SiC (carborundum) (R-3m, No. 166), (11-20)-oriented surface, 4.6 Å thick; rev-vdW-DF2; E_vac − E_F: 4.61 eV [experiment: SiC (hexagonal, P63mc): work function = 4.4 eV (300 K)]
frankdicksonite (barium difluoride); DFT (PBEsol) (remark: doubtful: it includes the strain energy of another functional's geometry); enthalpy of formation: -3.86 eV atom⁻¹ [experiment: formation enthalpy = -4.1703 eV/atom (298 K)]
GeSb2Se4 (R3m, No. 160), ultrathin sheet, 2-layer slab; rev-vdW-DF2 (remark: doubtful); E_vac − E_F: 5.80 eV
TiNbRu2 (110) surface (P4/mmm, No. 123), 4.3 Å thick; DFT (PBEsol); E_vac − E_F: 4.43 eV
HfZrO4 (Pc), (010) surface, 5.1 Å film; DFT (PBEsol); ionization potential (IP): 7.07 eV
HfGeSi4N8 (Pm, No. 6); MACE-MPA-0+D3(BJ) (machine-learned potential); volume: 11.6 A^3/atom
FePtNi (P3m1), (11-20) surface, 6.6 Å film; DFT (r2SCAN); net spin moment: 1.42 μB per atom
NiSi (Pmmn), (001) surface, 4.7 Å film; MACE-MPA-0 (machine-learned potential) (remark: doubtful); surface formation energy: 1.80 J m⁻²
CuSnO2 (P4mm, No. 99); DFT-LDA (remark: doubtful: it relaxed to a cell whose proportions differ from the given one's by over 8%); volume: 13.5 A^3/atom
Bi3Sb3Se4S2 (P3m1, No. 156), neutral Sb vacancy (site 3 of 3), supercell size: 36 atoms, reference: pure elements; rev-vdW-DF2; ΔE_f: 1.06 eV
ZrSe3 (P21/m), sheet, 2 layers; r2SCAN+rVV10; ionization potential (IP): 5.62 eV
alpha-ZrNI (Pmmn), sheet, 1 layer; r2SCAN+D3(BJ); cleavage energy E_cl: 0.25 J m⁻²
AuMnSn (F-43m, No. 216), Zn substitutional on Mn, x_Zn = 25%; DFT-LDA; density of states N(E) averaged over approximately E_F ± 0.4 eV: 0.355 states/eV per atom; spin polarisation near the Fermi level: 7.41 %; total spin magnetic moment of the cell: 11.69 μ_B; largest on-site spin moment: 3.804 μ_B
Zn6S4SeTe (P3m1, No. 156), Al substitutional on Zn (site 5 of 6), x_Al = 16.7%; DFT (PBEsol) (remark: doubtful); total spin magnetic moment of the cell: 0.210 μ_B; largest on-site spin moment: 0.031 μ_B
Ba2LaSbO6 (010) surface (C2/m, No. 12), 6.1 Å thick; MACE-MPA-0 (machine-learned potential); surface formation energy: 1.15 J m⁻²
Cs2PbCdBr3Cl3 (Cmmm, No. 65); DFT (PBE); enthalpy of formation: -1.43 eV atom⁻¹
ordered Cd0.5Zn0.5O (11-20) surface (R3m, No. 160), 5.1 Å thick; PBE+D3(BJ); ionization potential (IP): 5.75 eV
WSiC2 (P63mc), neutral C vacancy (next to 1 Si and 3 W), 32-atom cell, from the pure elements; DFT (PBE); ΔE_f: -0.06 eV
Ge3Si6C (Cm), (010) surface, 5.6 Å film; DFT (PBEsol); ⟨d_NN⟩: 2.197 Å; extent of the slab's atomic coordinates along the surface normal: 4.668 Å; shortest nearest-neighbor distance: 1.895 Å
beta-trisilicon tetranitride (0001) surface, 4.4 Å thick; DFT (PBE); calculated minimum vertical band gap: 1.342 eV [experiment: bulk Si3N4 (cubic spinel, Fd-3m): band gap = 4.8 eV (powder, soft X-ray absorption and emission spectroscopy)]
ordered ZnSi0.25Ge0.75N2 (P1, No. 1); DFT-LDA; average distance from Si to its 4 nearest neighbors: 1.751 Å
MgSiO3 (magnesium metasilicate) (C2/m, No. 12), (001)-oriented surface, 22.2 Å thick; DFT (PBE); ionization potential (IP): 6.02 eV
B2 RuAl (Pm-3m), (110) surface, 8.5 Å film; DFT (PBEsol); surface formation energy: 2.53 J m⁻²
Hf2MoWFe8 (P3m1); DFT (PBEsol) (remark: doubtful); net spin moment: 0.18 μB per atom